Crystal  Symmetry  Case  lab value  Method  Result
Fe$_2$AsSe$_3$  C2/m, No. 12  no spin  -  r2SCAN+rVV10  calculated E$_g$^dir 0.49 eV
Cs$_2$MoCl$_4$  P4/mmm, No. 123  -  -  r2SCAN+U+rVV10  calculated E$_g$^dir 3.71 eV
Cs$_3$AuBr$_2$  Immm, No. 71  -  -  HSE06  calculated E$_g$^dir 3.86 eV
Sr2Zn2ZrN4  R-3m  -  -  HSE06  calculated E$_g$^dir 2.33 eV
Sr$_2$HfZrO$_6$  Fm$\bar{3}$m, No. 225  -  -  r2SCANh  calculated E$_g$^dir 4.97 eV; ρ$_{calc}$ 6.40 g/cm³; E$_{hull}$ (compound itself excluded from the hull) 44 meV per atom
MgS$_4$  C2, No. 5  -  -  HSE06  calculated E$_g$^dir 3.47 eV
CsNa$_3$CdTe$_3$  Pmm2, No. 25  -  -  HSEsol  calculated E$_g$^dir 1.45 eV; ρ$_{calc}$ 4.17 g/cm³; E$_{hull}$ (compound itself excluded from the hull) 63 meV per atom
RbCuO$_2$  Cmcm, No. 63  -  -  HSE06  calculated E$_g$^dir 3.42 eV
Cs$_3$SbSe$_3$  P2$_1$3, No. 198  -  -  HSEsol  calculated E$_g$^dir 3.08 eV; ρ$_{calc}$ 4.28 g/cm³; E$_{hull}$ (compound itself excluded from the hull) -77 meV per atom
Al$_2$Si$_2$O$_7$  P$\bar{3}$1m, No. 162  -  -  r2SCAN  calculated E$_g$^dir 6.66 eV
SrWO4  I-42m  -  SrWO4 (scheelite, I41/a): density 6.35 g/cm³ (calculated from X-ray cell)  HSE06  calculated E$_g$^dir 6.25 eV; ρ$_{calc}$ 5.62 g/cm³; E$_{hull}$ (compound itself excluded from the hull) 95 meV per atom
CaGeO3 perovskite  Pnma  -  -  HSE06  calculated E$_g$^dir 3.96 eV
lead aluminate  Ama2, No. 40  -  -  HSE06  calculated E$_g$^dir 5.03 eV
MnKO₂  C2/m  -  -  r2SCANh  calculated E$_g$^dir 3.46 eV; ρ$_{calc}$ 4.04 g/cm³
lanthanum polyphosphate  C222$_1$, No. 20  -  LaP3O9 (amorphous): density 3.26 g/cm³ (melt-quenched glass)  r2SCAN0  calculated E$_g$^dir 8.71 eV; ρ$_{calc}$ 3.46 g/cm³; E$_{hull}$ (compound itself excluded from the hull) -13 meV per atom
BaPbMgF$_6$  I4mm, No. 107  -  -  HSE06  calculated E$_g$^dir 6.55 eV; ρ$_{calc}$ 6.08 g/cm³; E$_{hull}$ (compound itself excluded from the hull) 8 meV per atom
LiLu$_2$O$_3$(OH)  R3m, No. 160  -  -  PBE0  calculated E$_g$^dir 5.84 eV; ρ$_{calc}$ 7.70 g/cm³
caesium triiodide  Pnma, No. 62  -  band gap 1.79 eV (single crystal)  HSE06  calculated E$_g$^dir 2.77 eV
CsCd$_2$PCl$_2$  P$\bar{4}$m2, No. 115  -  -  HSE06  calculated E$_g$^dir 2.57 eV
stannite-type CuZn$_2$InSe$_4$  -  -  -  HSE06  calculated E$_g$^dir 1.48 eV
Y(SeO$_3$)F  P2$_1$/m, No. 11  -  -  HSE06  calculated E$_g$^dir 5.70 eV; ρ$_{calc}$ 3.88 g/cm³; E$_{hull}$ (compound itself excluded from the hull) -18 meV per atom
MnFeRhCl$_6$  P2$_1$2$_1$2, No. 18  -  -  r2SCAN+rVV10  calculated E$_g$^dir 0.33 eV
rubidium calcium trifluoride  I4/mcm, No. 140  -  RbCaF3 (Pm-3m): band gap 10.9 eV  HSE06  calculated E$_g$^dir 8.90 eV
disodium tungstate  I$\bar{4}$2d, No. 122  -  -  HSE06  calculated E$_g$^dir 6.14 eV; ρ$_{calc}$ 4.05 g/cm³; E$_{hull}$ (compound itself excluded from the hull) 17 meV per atom
Ca$_2$Lu$_2$O$_5$  R3m, No. 160  -  -  HSE06  calculated E$_g$^dir 4.39 eV
Na2Si2O5  Ccc2  -  -  HSE06  calculated E$_g$^dir 6.33 eV
CaSnO$_2$(OH)$_2$  P2$_1$/c, No. 14  -  -  PBE  calculated E$_g$^dir 2.36 eV
RbBe2F5  P321  -  -  HSE06  calculated E$_g$^dir 9.40 eV
Tl$_2$HgZnF$_6$  R$\bar{3}$, No. 148  -  -  HSE06  calculated E$_g$^dir 4.55 eV
Pd$_3$SeS$_3$Cl$_2$  Cm, No. 8  -  -  HSE06  calculated E$_g$^dir 1.76 eV
zirconium(II) iodide  P$\bar{1}$, No. 2  -  ZrI2 (α (β-MoTe2 type), P21/m): band gap 0.1 eV (approximate, electrical)  r2SCAN+D3  calculated E$_g$^dir 0.37 eV
K$_3$AuSe$_2$  R$\bar{3}$c, No. 167  -  -  HSE06  calculated E$_g$^dir 3.27 eV